Computed values

HfTiO4 (I41md) / r²SCAN / hydrostatic pressure coefficient of the energy gap 10.5 meV/GPa / theoretical band gap volume deformation potential -2.32 eV / theoretical slope of the minimum direct gap vs. ln(V/V0) -2.63 eV / bulk modulus (K) 222 GPa; vs experiment: HfTiO4 (columbite-type (alpha-PbO2), disordered cations, Pbcn): bulk modulus 147 GPa (ceramic, 300 K, high-pressure x-ray diffraction)
barium iodate (C2/c) / r²SCAN / hydrostatic pressure coefficient of the energy gap -65.6 meV/GPa / theoretical band gap volume deformation potential 1.50 eV / theoretical slope of the minimum direct gap vs. ln(V/V0) 1.22 eV / bulk modulus (K) 22.8 GPa
C₅H₁₁GdO₈ (P2₁/m) / r²SCAN+rVV10 / hydrostatic pressure coefficient of the energy gap 67.2 meV/GPa / theoretical band gap volume deformation potential -1.39 eV / theoretical slope of the minimum direct gap vs. ln(V/V0) -1.28 eV / logarithmic volume derivative of the magnetic moment 0.00 / bulk modulus (K) 20.7 GPa
Sr2DySbO6 (P21/c) / r²SCAN (remark: 4f levels left out) / hydrostatic pressure coefficient of the energy gap 66.2 meV/GPa / theoretical band gap volume deformation potential -9.77 eV / theoretical slope of the minimum direct gap vs. ln(V/V0) -10.0 eV / bulk modulus (K) 148 GPa
BiCu₂VO₆ (P-1) / r²SCAN / hydrostatic pressure coefficient of the energy gap -1.6 meV/GPa / theoretical band gap volume deformation potential 0.14 eV / theoretical slope of the minimum direct gap vs. ln(V/V0) 0.33 eV / logarithmic volume derivative of the magnetic moment 0.18 / bulk modulus (K) 88.0 GPa
europium(III) vanadate (I4₁/amd) / r²SCAN / hydrostatic pressure coefficient of the energy gap 15.7 meV/GPa / theoretical band gap volume deformation potential -1.89 eV / theoretical slope of the minimum direct gap vs. ln(V/V0) -2.09 eV / logarithmic volume derivative of the magnetic moment 0.16 / bulk modulus (K) 121 GPa; vs experiment: bulk modulus 119 GPa (powder, high-pressure X-ray diffraction in methanol-ethanol-water)
Y₆PdBr₁₀ (P-1) / r²SCAN+rVV10 / hydrostatic pressure coefficient of the energy gap -109 meV/GPa / theoretical band gap volume deformation potential 2.36 eV / theoretical slope of the minimum direct gap vs. ln(V/V0) 2.53 eV / bulk modulus (K) 21.7 GPa
Ca₅CrN₅ (C2/m) / r²SCAN / hydrostatic pressure coefficient of the energy gap 9.0 meV/GPa / theoretical band gap volume deformation potential -0.53 eV / theoretical slope of the minimum direct gap vs. ln(V/V0) -0.86 eV / bulk modulus (K) 58.3 GPa